First-principles data

Q: What does HSE06@PBE give for a sheet of PbBr2 (two layers, parallel, Br over a deeper Br)?
A: The calculated bandgap energy is 3.4 eV.

Task: estimate the HSE06@PBE result for hexagonal C2SiSn (P6_3mc).
Answer: calculated bandgap energy 1.9 eV

Q: What does PBEsol0 give for monoclinic GaInN3Sc (Cm)?
A: The calculated bandgap energy is 3.2 eV.

Task: estimate the DFT-LDA result for trigonal Mg3S2Se (P-3m1).
Answer: calculated bandgap energy 1.8 eV

Task: estimate the DFT-LDA result for monoclinic HfO4W (P2_1).
Answer: calculated bandgap energy 0.0 eV

Task: estimate the PBE+D3(BJ) result for a sheet of InS (two layers, turned 180°, S over S).
Answer: calculated bandgap energy 1.5 eV

Task: estimate the DFT-LDA result for a 2D sheet of Ge2S5Sb2 (bilayer, 180° twist, S above subsurface S).
Answer: calculated bandgap energy 0.5 eV

In experiments on Cd0.5Zn0.5S0.5Se0.5 (wurtzite, P63mc), the band gap is 2.43 eV (film, 300 K, optical transmission).
Task: estimate the GGA-PBEsol result for CdZnSeS (P3m1).
Answer: calculated bandgap energy 0.6 eV

Q: What does PBE+D3(BJ) give for a 2D sheet of Al2SeTe (180°-twisted bilayer, Se-on-Te stacking)?
A: The calculated bandgap energy is 1.4 eV.

Task: estimate the HSE06+D3(BJ) result for a sheet of InGaS2.
Answer: calculated bandgap energy 2.9 eV

Experiment gives Mo0.5W0.5Se2 (monolayer, P63/mmc) an optical gap of 1.65 eV (monolayer, 12 K, photoluminescence).
Task: estimate the GGA-PBE result for hexagonal MoSe4W (P-6m2).
Answer: calculated bandgap energy 0.9 eV

Task: estimate the HSE06@PBE result for a 2D sheet of molybdenum diselenide (2L, θ = 180°, Se-over-hollow registry).
Answer: calculated bandgap energy 1.8 eV

Task: estimate the DFT-LDA result for hexagonal MoRe3 (P-6m2).
Answer: calculated bandgap energy 0.0 eV

Q: What does GW (G0W0 from PBE) give for rhombohedral BrClLi2 (R-3m) ((1,1) superlattice)?
A: The calculated bandgap energy is 7.4 eV.

Task: estimate the HSE06@PBE result for a 2D sheet of tungsten diselenide.
Answer: calculated bandgap energy 2.2 eV

Q: What does r²SCAN give for HfZrSeSTe2 (Pm) (1 + 1 superlattice)?
A: The calculated bandgap energy is 0.0 eV.